HfZrSi2O8 (C222)
functional: HSE06
calculated minimum direct band gap: 5.269 eV

Sr₃HfTiO₇ (I4mm, #107)
functional: GGA-PBEsol
calculated minimum direct band gap: 2.099 eV

Ga₂TeSe (P6₃mc, #186)
functional: PBE0@PBE
calculated minimum direct band gap: 1.505 eV
observed: GaTe0.5Se0.5 (alloy, monoclinic, C2/m): band gap = 1.8 eV (nanostructure, photoluminescence)

ScInSe₃, atomically thin sheet
functional: HSE06
calculated minimum direct band gap: 1.340 eV

NaAlH₄ (sodium aluminum hydride) (I4₁/a, #88), (001)-plane biaxial strain: -4.5%
functional: GW (G0W0 from PBE)
calculated minimum direct band gap: 7.016 eV

K₂Ag₂SeTe (P4mm, #99), (001)-plane biaxial strain: +1%
functional: HSE06
calculated minimum direct band gap: 1.272 eV

YScBN₃ (Imm2, #44)
functional: GGA-PBE
calculated minimum direct band gap: 0.894 eV

YLaAl2O6 (P-3m1), on the lattice of YLuAl2O6
functional: GGA-PBE
calculated minimum direct band gap: 4.233 eV